r2SCAN predicts that Li2SnF6 (P-31m) has a total (electronic + ionic) dielectric constant of 6.6.
r²SCAN+D3(BJ) predicts that YScInN3 (P3m1) has a total (electronic + ionic) dielectric constant of 40.6.
PBEsol predicts that CSiO4 (F-43m) has a total (electronic + ionic) dielectric constant of 5.0.
PBE gives cubic HfO2 (Fm-3m) (P = 8 GPa) a total (electronic + ionic) dielectric constant of 31.8. Experiment gives HfO2 (Fm-3m) at ambient pressure a static permittivity of 22 (single crystal, 298 K, stabilized with 15% yttria).
PBEsol gives ordered Cd0.5Zn0.5S (P3m1) ((0001)-plane biaxial strain: +2%, cell clamped out of plane) (remark: doubtful) a total (electronic + ionic) dielectric constant of 10.0.
PBEsol predicts that alpha-quartz SiO2 (ε = +2% along [0001], all other strain components zero) has a total (electronic + ionic) dielectric constant of 4.6. In the lab, unstrained SiO2 (hexagonal, P3121) shows a static permittivity of 4.5 (at 1 MHz).
r2SCAN gives AlN ((0001) biaxial strain, ε = +1%) a total (electronic + ionic) dielectric constant of 8.4. Experiment gives unstrained AlN (P63mc) a static permittivity of 8.9 (at 1 GHz).
PBE predicts that ordered Ba0.5Sr0.5F2 (P4/mmm) ((100) biaxial strain, ε = +1%) has a total (electronic + ionic) dielectric constant of 9.0.
PBE+D3(BJ) predicts that cubic BaCl2 (Fm-3m) has a total (electronic + ionic) dielectric constant of 7.6. Experimentally, BaCl2 (Pnma) has a static permittivity of 9.81 (298 K).
LDA predicts that ordered Ge0.5Si0.5O2 (Cmmm) (shear strain of +3% between the [001] and [010] directions) has a total (electronic + ionic) dielectric constant of 11.9.
PBEsol gives ordered Hf0.5Ti0.5O2 (P21/m) a total (electronic + ionic) dielectric constant of 10.6. In experiments on Hf0.5Ti0.5O2 (alloy, Pbcn), the static permittivity is 33 (293 K, dielectric measurement at 1 kHz).
PBE+D3(BJ) gives 4H-CdI2 a total (electronic + ionic) dielectric constant of 10.8. When CdI2 (phase not stated) is measured, the static permittivity is 5.4 (along c, infrared reflectivity).
PBEsol predicts that Li5SbO5 (C2/m) has a total (electronic + ionic) dielectric constant of 11.4.
PBEsol predicts that Y2ScGaN4 (R3m) has a total (electronic + ionic) dielectric constant of 58.9.
PBEsol predicts that Ba2ZrSnO6 (P4/mmm) has a total (electronic + ionic) dielectric constant of 30.6.
PBE gives GeSi5C5Sn (R3) a total (electronic + ionic) dielectric constant of 12.8.
PBE predicts that Al3PAsSb (P3m1) (remark: doubtful) has a total (electronic + ionic) dielectric constant of 12.2.
PBE gives Al3AsSb2 (Imm2) (remark: doubtful) a total (electronic + ionic) dielectric constant of 13.2.
PBEsol predicts that B4N3P (P-43m) has a total (electronic + ionic) dielectric constant of 8.4.
PBEsol predicts that CaC2-type BaO2 (ε = +2% along [100], all other strain components zero) has a total (electronic + ionic) dielectric constant of 17.9. As measured, unstrained BaO2 (I4/mmm) has a static permittivity of 10.7 (298 K, at 2 MHz).
PBE+D3(BJ) predicts that ordered W0.5Mo0.5Se2 (Pmma) ((100)-plane biaxial strain: +3%, cell clamped out of plane) has a total (electronic + ionic) dielectric constant of 14.1.
PBE gives MgO (Fm-3m) (-0.75% uniaxial strain along [110]) a total (electronic + ionic) dielectric constant of 10.5. As measured, unstrained MgO (Fm-3m) has a static permittivity of 9.8 (at 10 GHz).
PBEsol predicts that Si2GeO6 (C2) has a total (electronic + ionic) dielectric constant of 5.2.
PBE gives layered hexagonal ScN (remark: doubtful) a total (electronic + ionic) dielectric constant of 34.7. When ScN (Fm-3m) is measured, the static permittivity is 29.5 (film, spectroscopic ellipsometry).
PBE predicts that ordered Mg0.25Zn0.75O (Amm2) (uniaxial [010] strain of -1%) (remark: doubtful) has a total (electronic + ionic) dielectric constant of 8.6.
LDA predicts that KTaO3 (Pm-3m) has a total (electronic + ionic) dielectric constant of 117.3. As measured, it has a static permittivity of 243 (cubic).
PBE gives Cd2MgSSe2 (I-4m2) (remark: doubtful) a total (electronic + ionic) dielectric constant of 9.5.
PBEsol gives GaAlN2 (P3m1) (-1% biaxial strain in the (11-20) plane) a total (electronic + ionic) dielectric constant of 9.3.
PBEsol predicts that Na2BiNbO6 (R3) has a total (electronic + ionic) dielectric constant of 66.1.
PBE predicts that hexagonal YAlO3 (P63/mmc) has a total (electronic + ionic) dielectric constant of 16.3. As measured, YAlO3 (phase not stated) has a static permittivity of 16 (77 K, at 10 GHz).
PBEsol predicts that AlBAs2 (P-4m2) (remark: doubtful) has a total (electronic + ionic) dielectric constant of 12.8.
PBE predicts that RbKBrI (P4/mmm) ((001) biaxial strain, ε = +3.6%) has a total (electronic + ionic) dielectric constant of 9.1.